Calculated properties

| Crystal | Symmetry | System | Theory | Remark | Result | observed |
|---|---|---|---|---|---|---|
| Ti2V2C3 | R3m | pressurized to 12 GPa | HSE06 | doubtful: the average over energy may be far from the value at the Fermi level itself, and can even change the other way | electronic density of states near the Fermi level (within about 0.2 eV) 0.184 states/eV per atom | - |
| Na2MnSiSe4 | P-4 | - | r²SCAN | - | orientationally averaged effective hole mass (harmonic average) 1.717 m_e; largest local magnetic moment (spin contribution) 4.364 Bohr magnetons | - |
| YRu3AlP | P-6m2 | - | PBEsol | - | volume per atom 15.9 Å³/atom | - |
| Nb2Fe3Al | P4/mmm | - | PET-OMat-S (machine-learned potential) | without LO-TO splitting | maximum zone-center phonon frequency (no LO-TO splitting) 359 cm⁻¹ | - |
| Pb2CdSnTe4 | F222 | - | HSE06 | - | theoretical bandgap energy 0.00 eV | - |
| Ca6AlSnO2 | Fm-3m | -1.5% isotropic strain within the (001) plane | PET-MAD-S 1.6 (machine-learned potential) | - | elastic strain energy 3.444 meV atom⁻¹; avg. in-plane stress (+ = tension) -1.752 GPa | - |
| LaZn3Al | I4mm | - | r²SCAN | - | ΔE_f -0.43 eV atom⁻¹ | - |
| V2S3 | R-3c | - | r²SCAN | - | volume per atom 15.6 Å³/atom | - |
| C10H4N2S2 | P-1 | +1% isotropic strain within the (010) plane | HSE06+D3 | doubtful | electron effective mass 2.42 m_e | - |
| Y6Cu4AgAu | I4/mmm | - | HSEsol | - | volume per atom 21.3 Å³/atom | - |
| Ba2FePbF6 | P4/mmm | - | PBEsol | - | volume per atom 19.0 Å³/atom | - |
| Sr2SiO4 | I4/mmm | - | MACE-MPA-0 (machine-learned potential) | - | volume per atom 12.4 Å³/atom | - |
| kyanite (Al2SiO5) | - | - | r²SCAN | - | volume per atom 9.2 Å³/atom | volume = 9.14 Å³/atom (diffraction) |
| ordered Rb0.5K0.5LiCdTe2 | C222 | - | PBEsol | - | ρ_calc 4.733 g cm⁻³; mean nearest-neighbor separation 3.025 Å; cell length a 6.385 Å; b 15.04 Å; c-axis length 6.383 Å; average nearest-neighbor distance at the 8-coordinate K site 3.792 Å | - |
| TiNb2TaSi4 | Pmm2 | - | PET-OMAD-S (machine-learned potential) | without LO-TO splitting | maximum zone-center phonon frequency (no LO-TO splitting) 418 cm⁻¹ | - |
| CdAlInS2Te2 | C2 | - | r²SCAN | - | ΔE_f -0.74 eV atom⁻¹ | - |
| Mn5CoSn6 | Immm | - | HSE06 | - | theoretical bandgap energy 0.00 eV | - |
| C14H8S6 | P21/c | at 2 GPa | r2SCAN+D3(BJ) | without LO-TO splitting | maximum zone-center phonon frequency (no LO-TO splitting) 3297 cm⁻¹ | - |
| ordered Hf0.75Ti0.25O2 | R-3m | pressurized to 8 GPa | HSE06 | - | volumetric change -2.674 % | - |
| Zn2Al2S2Se3 | P-3m1 | - | PET-MAD-S 1.6+D3(BJ) (machine-learned potential) | - | ΔE_f -0.93 eV atom⁻¹ | - |
| CIF3 | Cmc2_1 | - | SevenNet-0+D3(BJ) (machine-learned potential) | - | volume per atom 19.8 Å³/atom | - |
| CrPt4CoP | P4/mmm | - | r²SCAN | - | ΔE_f -0.34 eV atom⁻¹ | - |
| ordered In0.75Al0.25Sb | Fmm2 | - | WC | - | theoretical bandgap energy 0.00 eV | - |
| Sc8BiSbTe6 | Fmm2 | - | r²SCAN | - | cell length a 8.416 Å; b 13.61 Å; c-axis length 14.57 Å; ρ_calc 5.795 g cm⁻³; mean nearest-neighbor separation 2.942 Å; smallest first-neighbour distance of bismuth 2.971 Å | - |
| AlGaS3 | Pmm2 | at the lattice parameters of AlGaSe3 | HSE03 | - | theoretical lowest direct band-gap energy E_dir 2.407 eV | - |
| Pr2O2S | P-3m1 | +1% isotropic strain within the (11-20) plane | MGGAC | - | magnetic moment 0.80 Bohr magnetons per atom | - |
| ordered Zr0.75Ti0.25Sb | P3m1 | - | SevenNet-l3i5 (machine-learned potential) | without LO-TO splitting | maximum zone-center phonon frequency (no LO-TO splitting) 216 cm⁻¹ | - |
| Cs2UO4 | I4/mmm | - | PBEsol | - | total (electronic + ionic) dielectric constant 12.4 | - |
| CrCo8 | I4/mmm | - | PET-OMat-S (machine-learned potential) | - | lowest optical phonon frequency at Γ (imaginary shown as negative) 169.3 cm⁻¹ | - |
| Cd2OSe | P4/nmm | at the lattice parameters of Ca2OSe | r²SCAN | - | mean nearest-neighbor separation 2.415 Å; mean distance between the Cd site and its first-shell neighbors 2.310 Å | - |
| Li2Ni3As | R-3m | - | vdW-DF2 | - | ΔE_f -0.33 eV atom⁻¹ | - |
| C4H12Br6O4Ta2 | P-1 | -4.5% isotropic strain within the (001) plane | DD-RSH-CAM | - | theoretical lowest direct band-gap energy E_dir 4.956 eV | - |